Simulation summary

Within r2SCAN meta-GGA, ordered In0.5Al0.5As0.25P0.75 [P-4m2, tetragonal] is found to have a calculated bandgap energy of 1.8 eV.

Within HSE06 hybrid DFT, Hf2TaIrO8 [Cmm2] is found to have a calculated bandgap energy of 2.3 eV.

the aluminum niobium oxide AlNbO4 [I41md, tetragonal] was studied in r2SCAN meta-GGA, where its calculated bandgap energy equals 2.6 eV.

ordered Cs0.25K0.75H [I4/mmm, tetragonal] was studied in HSE06 hybrid DFT, where its calculated bandgap energy equals 3.6 eV.

Within HISS, FeCaOS [P21, monoclinic] (-2.4% isotropic strain within the (100) plane) is found to have a calculated bandgap energy of 4.1 eV. Experiment gives unstrained FeCaOS (polar hexagonal layered, CaZnOS type, P63mc) a band gap of 1.43 eV (powder, diffuse reflectance UV-visible spectroscopy).

Within AM05, intermetallic CaIn3Zn [I4mm, tetragonal] is found to have a calculated bandgap energy of 0.0 eV.

Ag2GeTe2S [Cmc21, orthorhombic] was studied in r2SCAN meta-GGA, where its calculated bandgap energy equals 0.2 eV.

BeBaPH [P3m1, trigonal] was studied in r2SCAN0, where its calculated bandgap energy equals 3.0 eV.